Computed values

At the DFT (r2SCAN) level, VFe8 in I4/mmm (-0.75% biaxial strain in the (001) plane) (remark: doubtful) shows a magnetic moment of 1.92 μB per atom. According to PBE0, CaNi$_{3}$SiGe$_{3}$O$_{12}$ in R$\bar{3}$, No. 148 has a magnetic moment of 0.30 μB per atom. According to DFT-PBEsol, CuAuSn in I4/mmm, No. 139 ((001) plane strained biaxially by +2%) has a mean atomic volume of 18.1 Å^3/atom. At the DFT-PBEsol level, IrWO$_{4}$ in I4$_{1}$md, No. 109 shows a formation energy from the elements of -1.38 eV per atom. At the HSE06+D3 level, ZrMo$_{2}$O$_{8}$ in P$\bar{3}$m1, No. 164 (uniaxial [1$\bar{1}$00] strain of +2%) shows a calculated band-gap energy of 4.70 eV. According to hybrid DFT (HSE06), LiAc2OsSe6 in Fm-3m (remark: doubtful: it includes the strain energy of another functional's geometry) has a formation energy from the elements of -1.08 eV per atom. According to rVV10, C32H30O8S2 in P-1 (at 0.5 GPa) has a distance from carbon to the furthest atom in its first coordination sphere of 1.498 angstrom and a relative volume change of -3.207 %. According to DFT (r2SCAN), zircon-type ScVO$_{4}$ (uniaxial [001] strain of -3.6%) has a threshold energy for strong absorption (10 per micrometer) of 4.013 eV, a reflectance at 589 nm of 16.68 %, a n(589 nm) of 2.380, a k at 589 nm of 0.000, a n(193 nm) of 2.489 and a k at 193 nm of 1.503. At the DFT-PBEsol level, fergusonite LuNbO$_{4}$ in C2/c, No. 15 shows a crystallographic density D$_{x}$ of 7.854 g/cm^3, a ⟨d$_{NN}$⟩ of 1.945 angstrom, a cell parameter a of 6.941 angstrom, a b of 10.78 angstrom, a cell parameter along the c axis of 5.026 angstrom and a conventional-cell β of 131.7 °. As measured, LuNbO4 (C2/c) has a = 6.981, b = 10.827, c = 5.041 Å (single crystal, single-crystal X-ray diffraction, on the paper's own axes). According to GFN1-xTB (tight binding), anatase TiO$_{2}$ ((001) plane strained biaxially by +1%) has a calculated band-gap energy of 1.72 eV. Measurements on unstrained TiO2 (anatase, I41/amd) find a band gap of 3.2 eV (bulk value). According to r2SCAN+rVV10, C2H9N4O4Sb in Cc has a mean atomic volume of 9.3 Å^3/atom. At the BEEF-vdW level, YLu$_{2}$Sc$_{3}$Pd$_{6}$ in Immm, No. 71 shows a density of electronic states g(E) within roughly 0.4 eV on either side of the Fermi level of 0.698 states/eV per atom. According to DFT (r2SCAN), BeCdHgSe$_{3}$ in P3m1, No. 156 has an electron effective mass m* of 0.09 m_0. At the DFT-PBEsol level, MgAu$_{5}$P in P4/mmm, No. 123 shows a density of electronic states g(E) within roughly 0.2 eV on either side of the Fermi level of 0.356 states/eV per atom. According to MACE-MPA-0+D3(BJ) (machine-learned potential), chalcopyrite AgGaS2 in I-42d has a mean atomic volume of 21.3 Å^3/atom. Experiment gives it a volume of 21.15 Å³/atom (diffraction). At the DFT (LDA) level, Sb3GaS4Te2 in Cm (remark: doubtful: it includes the strain energy of another functional's geometry) shows a formation energy from the elements of -0.11 eV per atom.